Calculated properties

Task: estimate the HSE06@PBE result for rhombohedral Ca3WO6 in R-3 (biaxial ε_∥ = +1%, (0001) plane).
Answer: calculated band gap 5.18 eV
Experimentally, unstrained Ca3WO6 (P21/c) has a band gap of 3.6 eV (powder, diffuse reflectance).

Task: estimate the rSCAN result for tetragonal ScHf2TaO8 in I-4 (+3% biaxial strain parallel to (001), zero out-of-plane strain).
Answer: calculated band gap 4.05 eV

Q: What does GW (G₀W₀@PBEsol) give for tetragonal BaTiO3 in P4mm (+1.2% biaxial strain in the (110) plane)?
A: The calculated band gap is 3.43 eV.
Experimentally, unstrained BaTiO3 (perovskite, P4mm) has a band gap of 3.3 eV (approximate).

Q: What does HSE06@PBE give for trigonal Cd2MgS3 in P3m1?
A: The calculated band gap is 2.55 eV.

Q: What does r2SCAN give for monoclinic Li7Mn4CoO12 in C2 (remark: not the ground state)?
A: The calculated band gap is 0.63 eV.

Q: What does HSE06 give for orthorhombic CsNaCl2 in Cmcm?
A: The calculated band gap is 5.98 eV.

Q: What does LDA give for hexagonal AgCuAl2 in P-6m2 (+3% biaxial strain parallel to (10-10), zero out-of-plane strain)?
A: The calculated band gap is 0.00 eV.

Q: What does PBE give for monoclinic RuPtGeSi in P21 (biaxial ε_∥ = +1.5%, (010) plane)?
A: The calculated band gap is 0.00 eV.

Q: What does GFN1-xTB (tight binding) give for hexagonal TiS2 in P63/mmc (remark: doubtful: it relaxed to a cell whose proportions differ from the given one's by over 8%)?
A: The calculated band gap is 0.00 eV.
Measurements on TiS2 (P-3m1) find a band gap of 0.3 eV (give or take 0.1, an indirect gap, at an unstated temperature, by angle-resolved photoemission, on a nearly stoichiometric sample).

Task: estimate the GW (G₀W₀@PBE) result for trigonal RbAu3PI in P3m1.
Answer: calculated band gap 0.31 eV

Q: What does PBEsol give for trigonal SnGe3 in P3m1 (+1.6% biaxial strain parallel to (0001), zero out-of-plane strain)?
A: The calculated band gap is 0.00 eV.

Q: What does LAK give for Y2Sc2InN5 in R3m (-4.5% biaxial strain in the (11-20) plane)?
A: The calculated band gap is 1.08 eV.